{"compound": "orthorhombic vanadium boride (V3B4)", "space_group": "Immm, No. 71", "system": "under uniaxial strain of +2% in the [100] direction, other dimensions fixed", "method": "r2SCAN", "lowest zone-centre optic mode frequency (negative when imaginary) [1/cm]": 242.1}
{"compound": "tetragonal Ti2MoRu intermetallic", "space_group": "P4/mmm, No. 123", "method": "SCAN", "atomic volume [Å³/atom]": 14.9}
{"compound": "rhombohedral rubidium dibromoiodide (RbIBr2)", "space_group": "R-3m, No. 166", "method": "SG4", "mean electronic dielectric constant ε∞": 3.759, "zero-frequency electronic refractive index (directional average)": 1.939, "double refraction (ne − no)": 0.610}
{"compound": "monoclinic sodium lithium gold fluoride (NaLiAu2F8)", "space_group": "C2/m, No. 12", "method": "r2SCAN", "mass density [g/cc]": 5.642, "nearest-neighbor distance averaged over all atoms [Å]": 1.949, "cell parameter a [Å]": 9.276, "length of lattice vector b [Å]": 6.489, "unit-cell parameter c [Å]": 7.165, "angle between the a and c axes of the conventional cell [deg]": 128.2}
{"compound": "rhombohedral lutetium sulfide (Lu2S3)", "space_group": "R-3, No. 148", "lab value": "Lu2S3 (R-3c): band gap 3.44 eV (295 K, optical absorption edge)", "method": "HSE12+SOC", "calculated energy gap [eV]": 3.48}
{"compound": "Ti3IrRhIn3", "space_group": "P-6", "method": "vdW-DF-cx", "atomic volume [Å³/atom]": 17.4}
{"compound": "CdI2-type silicon disulfide", "space_group": "P-3m1, No. 164", "system": "uniaxial strain ∥ [11-20]: -0.5%", "method": "r²SCAN+D3(BJ)", "lowest zone-centre optic mode frequency (negative when imaginary) [1/cm]": 241.3}
{"compound": "Sn2Ge3Si3", "space_group": "Pm", "method": "PET-OMAD-S (machine-learned potential)", "ΔEf [eV atom⁻¹]": 0.08}
{"compound": "rhombohedral ordered Mg0.4Cd0.6S", "space_group": "R3m, No. 160", "system": "(0001)-plane biaxial strain: +0.75%", "method": "PET-OMAD-S (machine-learned potential)", "energy relative to the unstrained structure [meV/atom]": 0.842, "direction-averaged in-plane stress σip (positive for tension) [GPa]": 0.730}
{"compound": "B1 zinc oxide", "system": "(110)-plane biaxial strain: +1.5%", "lab value": "ZnO (phase not stated): band gap 3.4 eV (intrinsic, undoped)", "method": "HSE06", "calculated energy gap [eV]": 2.35}
{"compound": "tetragonal Sr2Au2NiO2Se2", "space_group": "I4/mmm, No. 139", "method": "r2SCAN", "remark": "doubtful", "ΔEf [eV atom⁻¹]": -1.35}
{"compound": "Cd7S4TeSe2", "space_group": "Cm", "method": "optB88-vdW", "calculated energy gap [eV]": 0.25}